Calculations on a (100)-oriented surface of tetragonal indium monobismuthide in P4/nmm (12.2 Å film) with PBE+D4 (remark: doubtful) yield a near-Fermi-level density of states (DOS, window half-width ≈ 0.2 eV) of 0.488 states/eV per atom.

With HSE06@PBE, we obtain for rhombohedral boron nitride a calculated minimum direct band gap of 6.118 eV. As measured, BN (hexagonal layered, P63/mmc) has a smallest direct gap of 6.36 eV (film, 300 K, photocurrent excitation spectroscopy).

With DFT-HSE06, we obtain for a two-dimensional structure of InSbTe3 a calculated electronic band gap of 0.7 eV.

With DFT-PBE, we obtain for In substituting for Si in GeSiN2O in Cm (1 in 6) a cell parameter a of 5.762 angstrom, a lattice parameter b of 9.382 angstrom, a unit-cell edge length c of 5.119 angstrom, a mean dopant-site bond length (CN = 4) of 2.069 angstrom and a relative change in volume per atom of 5.676 %.

Calculations on the (110) surface of TiTaSi4 in F222 (4.2 Å film) with DFT-PBE yield a vacuum work function of 4.1 eV.

Calculations on orthorhombic NiPdGeSi in Pmn2_1 with DFT-PBE yield a heat of formation of -0.4 eV atom⁻¹.

With r2SCAN+rVV10, we obtain for the (010) surface of C54 TiGe2 in Fddd (4.3 Å film) a calculated electronic band gap of 0.0 eV. Experiment gives bulk TiGe2 (Fddd) a band gap of 0 eV (metallic, no gap).

Calculations on trigonal HgCd5Se5Te in P3m1 with DFT-PBEsol yield a cell parameter a of 4.348 angstrom and a unit-cell edge length c of 21.36 angstrom.

With DFT-PBE, we obtain for an Al(Sn) center (site 1 of 3) in monoclinic ordered Sn0.375Si0.125Ge0.5 in Cm (1 in 12) a ΔE_sub of 0.0 eV.

With DFT-PBEsol, we obtain for a Hg(Ga) center in tetragonal ordered Ga0.5Al0.5P in P-4m2 (1 in 8) a cell parameter a of 3.873 angstrom, a unit-cell edge length c of 5.471 angstrom, a mean dopant-site bond length (CN = 4) of 2.500 angstrom and a relative change in volume per atom of 1.150 %.

Calculations on a Sb(S) (q = 0) center (site 1 of 3) in triclinic Sb2STe2 in P1 (30-atom cell, from the pure elements) with r2SCAN+D3(BJ) (remark: doubtful: it includes the strain energy of another functional's geometry) yield a ΔEf of 0.6 eV.

With DFT (LDA), we obtain for a Cl(Se) center (next to 3 Hf) in trigonal SnHfSe4 in P-3m1 (1 in 16) (remark: doubtful) a total magnetic moment per cell of 0.001 Bohr magnetons and a max. atomic spin moment ms of 0.000 Bohr magnetons.

Calculations on a (11-20)-oriented surface of rhombohedral ordered Ga0.5Al0.5P0.5Sb0.5 in R3m (4.1 Å film) with DFT-PBEsol yield an ionization energy of 5.4 eV.

Calculations on a Va(O) (q = 0) center (3-fold site) in rhombohedral ordered K0.5Li0.5TaO3 in R3 (30-atom cell, from the pure elements) with DFT-PBEsol yield a ΔEf of 6.0 eV.

With r2SCAN+D3(BJ), we obtain for the (010) surface of LiAsSe2 in Cc (8.1 Å film) an ionization energy of 5.5 eV.

With revPBE+D3(BJ), we obtain for tetragonal ordered KBr0.5Cl0.5 in P4/mmm (remark: doubtful: it includes the strain energy of another functional's geometry) a ΔE_mix vs. Fm-3m KCl and Fm-3m KBr of 9.939 meV atom⁻¹.

With DFT-PBEsol, we obtain for a (11-20)-oriented surface of rhombohedral TaSiC2 in R3m (9.6 Å film) a surface formation energy of 2.1 J/m².

With DFT-PBE, we obtain for diamond cubic Si in Fd-3m a cell parameter a of 5.468 angstrom, a density of 2.282 g/cm³, an avg. NN distance rNN of 2.368 angstrom and a shortest distance between non-H atoms of 2.368 angstrom. Experimentally, Si (Fd-3m) has a = 5.43 Å (face-centred cubic) and a density of 2.3 g/cm³ (298 K, rounded value).

Calculations on a Pd(Ni) center in monoclinic Al2NiCo in P2/m (1 in 8) with DFT-PBEsol yield a cell parameter a of 4.174 angstrom, a lattice parameter b of 2.701 angstrom, a unit-cell edge length c of 4.684 angstrom, a mean dopant-site bond length (CN = 12) of 2.640 angstrom and a relative change in volume per atom of 1.300 %.

Calculations on a (10-10) film of TiS (about 8 Å thick) with DFT-PBE yield a vacuum work function of 3.9 eV.

With DFT-PBEsol, we obtain for monoclinic Sn2Ni3Sb2 in C2/m a cell parameter a of 12.10 angstrom, a lattice parameter b of 4.022 angstrom, a unit-cell edge length c of 5.301 angstrom, a density of 8.769 g/cm³, an avg. NN distance rNN of 2.575 angstrom and a ∠(a, c) of the conventional cell of 105.4 deg.

Calculations on Se substituting for Br (2-fold site) in Mo2SBr2 in Cmcm (1 in 12) with r2SCAN+D3(BJ) yield a cell parameter a of 17.38 angstrom, a lattice parameter b of 6.577 angstrom, a unit-cell edge length c of 11.84 angstrom, a mean dopant-site bond length (CN = 2) of 2.539 angstrom and a relative change in volume per atom of -1.671 %.

With DFT-PBEsol, we obtain for a (001)-oriented surface of face-centered cubic palladium (9.7 Å film) a vacuum work function of 5.2 eV. As measured, Pd (Fm-3m) has a work function of 5 eV (polycrystal, preferred literature value).

With r2SCAN+D3(BJ), we obtain for a two-dimensional structure of orthorhombic vanadium oxymonochloride in Pmmn (2 layers) an ionization energy of 5.7 eV.

Calculations on CdHgZn2P2BrCl in Cm with DFT-r2SCAN (remark: doubtful) yield a harmonic mean of the directional hole effective masses of 0.519 m_0.

Calculations on a (111)-oriented surface of cubic tellurium in Pm-3m (3.6 Å film) with DFT-r2SCAN yield a vacuum work function of 4.1 eV. Measurements on Te (P3121) find a work function of 4.8 eV (approximate value).

With DFT-PBE, we obtain for cubic ordered Zn0.5Cd0.5In2O4 in F-43m a refractive index difference ne − no of 0.000.

With PBE+D3(BJ), we obtain for a sheet of Ga2TeSe in P3m1 (2 layers) (remark: doubtful) an E_vac − E_CBM of 4.5 eV.

Calculations on rhombohedral ordered Mg1.5Cd0.5Sn0.5Si0.5O4 in R3m with DFT-PBEsol yield a heat of formation of -2.3 eV atom⁻¹.

With DFT-r2SCAN, we obtain for a (100)-oriented surface of γ''-NbNi3 (7.3 Å film) (remark: doubtful: it includes the strain energy of another functional's geometry) a surface formation energy of 2.8 J/m².

Calculations on cubic Mn2ZnSe4 in Fd-3m with DFT-r2SCAN yield a magnetic moment per atom of 1.1 μB/atom.

With DFT-PBE, we obtain for a (11-20)-oriented surface of rhombohedral ordered Si0.5Ge0.25Sn0.25 in R3m (6.2 Å film, hydrogen-capped) an E_surf with the bulk solid and H2 molecules as reference states of 0.145 J/m².